Q: What does SevenNet-0 (machine-learned potential) give for Pd3Si4 (space group C2/m) (+3% biaxial strain in the (100) plane, other dimensions held)?
A: The energy relative to the unstrained cell is 24.80 meV/atom and the mean in-plane stress, positive in tension is 7.492 GPa.

Q: What does LMBJ give for magnesium metagermanate (space group P21/m, No. 11) ([010] axis strained by +3%, remaining dimensions unchanged)?
A: The calculated smallest direct gap is 5.715 eV.
As measured, unstrained MgGeO3 (Pbca) has an optical gap of 5.68 eV (polycrystal, 295 K, diffuse reflectance).

Task: estimate the PBEsol result for Fe5Pt4Ni (space group Pmmm, No. 47) (ε_biax = +3.6% in the (001) plane, all other strains zero).
Answer: net magnetic moment 1.7 μB per atom

Q: What does PET-OMat-S (machine-learned potential) give for V4Fe5Ga (space group P4/mmm, No. 123)?
A: The formation energy is -0.2 eV per atom.